{"formula": "MoGe", "sg": "P213", "xc": "GGA-PBEsol", "theoretical density [g cm⁻³]": 9.257, "mean nearest-neighbor separation [Å]": 2.485, "unit cell dimension a [Å]": 4.946, "average Mo-site bond length (4 nearest neighbors) [Å]": 2.581}
{"formula": "Mg6SiSnGe", "sg": "Imm2", "case": "+2.4% biaxial strain in the (010) plane, other dimensions held", "xc": "HSEsol", "remark": "doubtful: the step to a band edge, which was taken from another method's bands, may not hold here", "calculated Eg [eV]": 0.28}
{"formula": "cubic PbTiO3", "sg": "Pm-3m", "case": "at 12 GPa", "lab value": "PbTiO3 (P4mm) at ambient pressure: density = 7.9 g/cm³ (single crystal); PbTiO3 (cubic perovskite, Pm-3m) at ambient pressure: a = 3.96 Å", "xc": "GGA-PBE", "unit cell dimension a [Å]": 3.888, "theoretical density [g cm⁻³]": 8.564, "mean nearest-neighbor separation [Å]": 2.105, "minimum distance from Pb to its nearest neighbors [Å]": 2.749, "longest Pb–neighbour distance in the first coordination sphere [Å]": 2.749, "volumetric change [%]": -5.896}
{"formula": "Ni3B", "sg": "Pnma, orthorhombic", "xc": "WC", "electronic DOS in a window of about ±0.4 eV centered on the Fermi energy [states/eV per atom]": 0.900}
{"formula": "hcp In", "case": "starting from hexagonal close packing", "lab value": "In (A6, I4/mmm): Young's modulus = 10.6 GPa; In (I4/mmm): Poisson's ratio = 0.45 (cast), longitudinal speed of sound = 2.46 km/s (298 K); In (tetragonal, I4/mmm): shear modulus = 3.8 GPa", "xc": "GGA-PBEsol", "electronic DOS in a window of about ±0.2 eV centered on the Fermi energy [states/eV per atom]": 0.470, "GH [GPa]": 3.15, "VRH-averaged elastic modulus E [GPa]": 9.24, "total energy with respect to the body-centered cubic phase [meV atom⁻¹]": -5.06, "VRH Poisson's ratio": 0.465, "longitudinal sound velocity vl (polycrystalline) [km/s]": 2.544}
{"formula": "TiZrBa2O6", "sg": "P4/mmm, tetragonal", "case": "-2% uniaxial deformation along [001]", "xc": "r²SCAN", "remark": "doubtful", "hole eff. mass (directional harmonic avg.) [m0]": 1.327}
{"formula": "In2TeS", "sg": "Fmmm, orthorhombic", "xc": "PBE0", "calculated Eg [eV]": 0.90}
{"formula": "CrAsSe4", "case": "sheet", "xc": "HSEsol", "remark": "doubtful: the k-mesh, or the interpolation on it, may be too coarse", "max. atomic spin moment ms [Bohr magnetons]": 2.964}
{"formula": "3R-WS2", "sg": "R3m, rhombohedral", "lab value": "WS2 (P63/mmc): highest zone-centre phonon = 438 cm⁻¹ (at 300 K, by infrared reflectance, on a pressed pellet)", "xc": "optB88-vdW", "remark": "without LO-TO splitting", "highest phonon wavenumber at q = 0 (without LO–TO splitting) [1/cm]": 420}
{"formula": "InTlP2", "sg": "R3m, rhombohedral", "case": "+2% (11-20) biaxial strain, out-of-plane dimension fixed", "xc": "MACE-MPA-0+D3(BJ) (machine-learned potential)", "lowest optical phonon frequency at Γ (imaginary shown as negative) [1/cm]": 46.39}
{"formula": "GaAl2In9Te3Se9", "sg": "P31m, trigonal", "case": "under biaxial strain of -1% in the (0001) plane", "xc": "r²SCAN+D3(BJ)-ATM", "calculated direct band gap [eV]": 1.115}
{"formula": "NbN", "sg": "P-62m, hexagonal", "lab value": "NbN (phase not stated): formation enthalpy = -236.4 kJ/mol (298.15 K)", "xc": "PW91", "ΔEf [eV per atom]": -1.43}
{"formula": "Sc2AlN3", "sg": "P-3m1", "xc": "LDA", "second-order elastic constant C33 [GPa]": 506.5, "second-order elastic constant C44 [GPa]": 154.0, "VRH Poisson's ratio": 0.216, "longitudinal sound velocity vl (polycrystalline) [km/s]": 10.13, "transverse acoustic velocity vT in polycrystalline form [km/s]": 6.098, "Debye temperature ΘD from the average sound velocity [K]": 933.4}
{"formula": "AlBiZnS4", "sg": "I-4, tetragonal", "xc": "HSE06@PBE", "calculated Eg [eV]": 1.64}
{"formula": "CuW", "sg": "R-3m, rhombohedral", "case": "lattice fixed to that of WNi", "xc": "r²SCAN", "electronic DOS in a window of about ±0.2 eV centered on the Fermi energy [states/eV per atom]": 0.586, "average Fermi velocity [10⁵ m/s]": 5.854}
{"formula": "HfSiO4", "sg": "P-6m2, hexagonal", "case": "under biaxial strain of -3% in the (0001) plane", "xc": "GGA-PBEsol", "electron band mass [m0]": 0.68}